As measured, GaTe0.5Se0.5 (alloy, monoclinic, C2/m) has a band gap of 1.8 eV (nanostructure, photoluminescence).
Q: What does r2SCAN meta-GGA give for a two-dimensional (2D) nanosheet of Ga<sub>2</sub>TeSe (space group #160) (2 ML)?
A: The calculated band gap E<sub>g</sub> is 1.33 eV.

Q: What does DFT (PBE) give for WNbSi<sub>4</sub>(0 1 0) (space group #11) (slab thickness = 6.9 Å)?
A: The calculated band gap E<sub>g</sub> is 0.00 eV.

Task: estimate the DFT (PBE) result for ZnCdMg<sub>2</sub>O<sub>4</sub> (space group #99).
Answer: calculated band gap E<sub>g</sub> 0.74 eV

Task: estimate the vdW-DF2 result for Sc<sub>3</sub>C<sub>2</sub>F(11-20) (space group #164) (slab thickness = 8.3 Å).
Answer: calculated band gap E<sub>g</sub> 0.44 eV

Q: What does DFT-LDA give for Ba2TiSnO6 (space group P4/mmm)?
A: The calculated band gap E<sub>g</sub> is 2.12 eV.

Task: estimate the DFT-LDA result for Bi<sub>2</sub>Li<sub>2</sub>Se<sub>3</sub>S(1 0 0) (space group #44) (slab thickness = 11.2 Å).
Answer: calculated band gap E<sub>g</sub> 0.69 eV

Q: What does DFT (PBEsol) give for TiNaRbF<sub>6</sub>(1 1 0) (space group #216) (slab thickness = 12.0 Å)?
A: The calculated band gap E<sub>g</sub> is 4.28 eV.

Experiment gives bulk NaSbO3 (ilmenite, R-3) a band gap of 3.6 eV.
Q: What does DFT (PBE) give for ilmenite NaSbO<sub>3</sub>(10-11) (slab thickness = 4.5 Å)?
A: The calculated band gap E<sub>g</sub> is 2.32 eV.

Task: estimate the HSEsol result for Cd<sub>2</sub>TeSe (space group #115).
Answer: calculated band gap E<sub>g</sub> 1.15 eV

Task: estimate the HSE06 hybrid DFT result for a two-dimensional (2D) nanosheet of GaInSe<sub>2</sub> (space group #160) (3 ML).
Answer: calculated band gap E<sub>g</sub> 1.50 eV

Task: estimate the revPBE+D3(BJ) result for the (11-20) surface of InGaAlAs3 (space group P3m1) (8.3 Å film).
Answer: calculated band gap E<sub>g</sub> 1.22 eV

Q: What does PBE+D3(BJ) give for Sb2SSeTe (space group R3m)?
A: The calculated band gap E<sub>g</sub> is 0.52 eV.

Q: What does PBE0@PBE give for CdMgS<sub>2</sub>(11-20) (space group #156) (slab thickness = 8.2 Å)?
A: The calculated band gap E<sub>g</sub> is 4.22 eV.

When SnSSe (alloy, P-3m1) is measured, the band gap is 1.59 eV (nanostructure, diffuse reflectance).
Q: What does HSE06@PBE give for a sheet of Janus SnSSe (space group P3m1) (2 layers)?
A: The calculated band gap E<sub>g</sub> is 1.45 eV.

Task: estimate the DFT (PBE) result for a (0001) thin film of Zr<sub>3</sub>CN (~10 Å thick, outermost C replaced by B).
Answer: calculated band gap E<sub>g</sub> 0.00 eV

Task: estimate the DFT (PBE) result for the (0001) surface of ScHf3 (space group P63/mmc) (5.0 Å film).
Answer: calculated band gap E<sub>g</sub> 0.00 eV

Task: estimate the GLLB-SC result for a two-dimensional (2D) nanosheet of BiSbSeTe<sub>2</sub> (space group #160) (1L nanosheet).
Answer: calculated band gap E<sub>g</sub> 1.39 eV

Experimentally, bulk ZnS (sphalerite, F-43m) has a band gap of 3.6 eV (at Γ).
Task: estimate the HSE06@PBE result for the (110) surface of zinc-blende ZnS (space group F-43m) (15.1 Å film).
Answer: calculated band gap E<sub>g</sub> 3.55 eV

Q: What does HSE06@PBE give for the (11-20) surface of CdZnTe2 (space group R3m) (8.9 Å film)?
A: The calculated band gap E<sub>g</sub> is 2.36 eV.

Q: What does rSCAN give for MoWSi<sub>4</sub> (space group #67)?
A: The calculated band gap E<sub>g</sub> is 0.00 eV.

When bulk Mo (Im-3m) is measured, the band gap is 0 eV (a metal, no gap).
Task: estimate the revPBE result for Mo(1 1 0) (space group #229) (slab thickness = 4.5 Å).
Answer: calculated band gap E<sub>g</sub> 0.00 eV

Task: estimate the HSEsol result for CdPbSSe (space group I-4m2).
Answer: calculated band gap E<sub>g</sub> 0.58 eV

Experimentally, Si (Fd-3m) has a band gap of 1.1 eV (diamond cubic).
Task: estimate the DFT (PBEsol) result for diamond cubic Si (space group #227).
Answer: calculated band gap E<sub>g</sub> 0.47 eV

Task: estimate the PW91 result for Si4Ge3C (space group P-43m).
Answer: calculated band gap E<sub>g</sub> 0.00 eV